First-principles data

| Compound | Symmetry | System | lab value | Functional | Result |
|---|---|---|---|---|---|
| 2H-WSe₂ | - | -1% isotropic strain within the (0001) plane | unstrained WSe2 (P63/mmc): band gap = 1.16 eV (single crystal, indirect, photocurrent spectroscopy) | GFN1-xTB (tight binding) | computed energy gap 1.34 eV |
| Ga₃InSeS₃ | P3m1 | uniaxially strained by -3% along [0001] | - | r2SCAN0 | computed energy gap 2.74 eV |
| L12 Rh₃Ta | Pm3̄m | - | volume = 14.38 Å³/atom (diffraction) | SevenNet-0 (machine-learned potential) | V/N 14.9 Å³ per atom |
| SiGe | P6₃/mmc | - | - | GFN1-xTB (tight binding) | D(E) averaged from about 0.2 eV below to about 0.2 eV above EF 0.495 states/eV per atom; avg. Fermi velocity vF 6.305 10⁵ m/s; total-energy difference E − E_P3̄m1 359.8 meV per atom |
| Cu | Fm3̄m | uniaxially strained by +2% along [111] | unstrained Cu (Fm-3m): volume = 11.81 Å³/atom (diffraction) | PBE+rVV10L | V/N 11.9 Å³ per atom |
| Pd₃Co | P4/mmm | under an applied pressure of 4 GPa | - | PBEsol | V/N 13.6 Å³ per atom |
| Zn₃S₂Se | P3m1 | +1.5% isotropic strain within the (0001) plane | - | PBE | mh* (harmonic average over directions) 0.371 m0; strain energy 3.752 meV per atom; average in-plane stress (σxx + σyy)/2 (tensile > 0) 1.905 GPa |
| BiTlCs₂Br₆ | Fm3̄m | -2.4% (001) biaxial strain, out-of-plane dimension fixed | - | PET-OMAD-S+D3(BJ) (machine-learned potential) | strain energy 8.394 meV per atom; average in-plane stress (σxx + σyy)/2 (tensile > 0) -1.562 GPa |